First-principles data

1. ordered ScGe0.5Sn0.5O3 (space group R3): HSE06+BSE refractive index at 589 nm including excitonic effects 2.426
2. In2Si2O7 (space group C2/m), -1.6% uniaxial strain along [010]: G0W0+BSE refractive index at 589 nm including excitonic effects 1.843
3. Sr4ZnO5 (space group I4): HSE06+BSE refractive index at 589 nm including excitonic effects 2.027
4. GaAl2N3 (space group I-4m2), uniaxial [001] strain of -3%: HSE06+BSE refractive index at 589 nm including excitonic effects 2.305 [experimental value: GaAl2N3 (alloy, P63mc): refractive index = 2.211 (film, along c, prism coupling at 632.8 nm)]
5. La2O3 (space group P-3m1), at 8 GPa: HSE06+BSE refractive index at 589 nm including excitonic effects 2.238 [experimental value: La2O3 (P-3m1) at ambient pressure: refractive index = 2.03 (at 589 nm, only one index listed)]
6. Be3ZnS2Se2 (space group R3m): HSE06+BSE refractive index at 589 nm including excitonic effects 2.469
7. ordered Mg0.5Zn0.5O (space group I41/amd), at 2.5 gigapascals: HSE06+BSE refractive index at 589 nm including excitonic effects 1.967
8. SiC (space group P3m1): HSE06+BSE refractive index at 589 nm including excitonic effects 2.707 [experimental value: SiC (moissanite): refractive index = 2.65 (single crystal, synthetic gemstone)]
9. BaAcO2Br (space group I4mm): HSE06+BSE refractive index at 589 nm including excitonic effects 2.103
10. rutile SnO2 (space group P42/mnm), -4.5% uniaxial strain along [110]: HSE06+BSE refractive index at 589 nm including excitonic effects 2.058 [experimental value: unstrained SnO2 (P42/mnm): refractive index = 2.09 (at 589 nm)]
11. CaZnSi2N4 (space group I-4): HSE06+BSE refractive index at 589 nm including excitonic effects 2.314
12. zinc-blende MgTe, -1% biaxial strain parallel to (111): HSE06+BSE refractive index at 589 nm including excitonic effects 2.752
13. ordered ZnGa1.5Al0.5O4 (space group R-3m), -3% biaxial strain parallel to (0001): HSE06+BSE refractive index at 589 nm including excitonic effects 1.897
14. Ca2ThS4 (space group Cmmm), uniaxial [001] strain of -1.5%: HSE06+BSE refractive index at 589 nm including excitonic effects 2.440
15. K2NiF4-type Ca2SiO4, shear strain of +3% between the [001] and [100] directions: HSE06+BSE refractive index at 589 nm including excitonic effects 1.966 [experimental value: unstrained Ca2SiO4 (larnite): refractive index = 1.715 (at 589 nm, single tabulated value)]
16. Ca2SeH2 (space group I4/mmm): HSE06+BSE refractive index at 589 nm including excitonic effects 2.591
17. ordered Sr0.75Ca0.25O (space group Pm-3m), uniaxial [001] strain of -0.5%: HSE06+BSE refractive index at 589 nm including excitonic effects 2.042
18. PbLaO2Br (space group I4mm): HSE06+BSE refractive index at 589 nm including excitonic effects 2.299
19. SrSiO3 (space group R-3): HSE06+BSE refractive index at 589 nm including excitonic effects 1.909 [experimental value: SrSiO3 (monoclinic): refractive index = 1.599 (at 589 nm, smaller of two listed indices)]
20. BeZnSe2 (space group R3m), uniaxial [0001] strain of +1%: HSE06+BSE refractive index at 589 nm including excitonic effects 2.735
21. ordered Mg0.75Zn0.25O (space group Pmmm), -2.4% biaxial strain parallel to (001): HSE06+BSE refractive index at 589 nm including excitonic effects 1.900
22. cubic spinel Zn2GeO4 (space group Fd-3m): HSE06+BSE refractive index at 589 nm including excitonic effects 2.013 [experimental value: Zn2GeO4 (hexagonal, R-3): refractive index = 1.769 (at 589 nm, in the basal plane)]
23. SnGeO4 (space group I-4m2), -0.8% biaxial strain in the (001) plane: G0W0+BSE refractive index at 589 nm including excitonic effects 1.930
24. wurtzite MgSe (space group P63mc), +0.75% biaxial strain in the (11-20) plane: HSE06+BSE refractive index at 589 nm including excitonic effects 2.441 [experimental value: unstrained MgSe (phase not stated): refractive index = 2.44 (at 589 nm)]
25. rock-salt SrSe (space group Fm-3m), -3.6% biaxial strain in the (001) plane, other dimensions held: HSE06+BSE refractive index at 589 nm including excitonic effects 2.532 [experimental value: unstrained SrSe (Fm-3m): refractive index = 2.22 (at 589 nm)]
26. ordered Ga0.25Al0.75N (space group P-4m2), -1.2% biaxial strain parallel to (001): HSE06+BSE refractive index at 589 nm including excitonic effects 2.254
27. YInGe2O7 (space group C2), -1% biaxial strain parallel to (001): HSE06+BSE refractive index at 589 nm including excitonic effects 1.945
28. h-MgO (space group P63/mmc), at 2 gigapascals: HSE06+BSE refractive index at 589 nm including excitonic effects 1.790 [experimental value: MgO (Fm-3m) at ambient pressure: refractive index = 1.74 (at 589 nm)]
29. PbClI (space group P3m1): HSE06+BSE refractive index at 589 nm including excitonic effects 2.635
30. MgY2SiO6 (space group R-3): HSE06+BSE refractive index at 589 nm including excitonic effects 2.077
31. GaBN2 (space group Pmc21): HSE06+BSE refractive index at 589 nm including excitonic effects 2.284
32. ZnCN2 (space group R-3m), -0.8% biaxial strain parallel to (11-20): HSE06+BSE refractive index at 589 nm including excitonic effects 2.252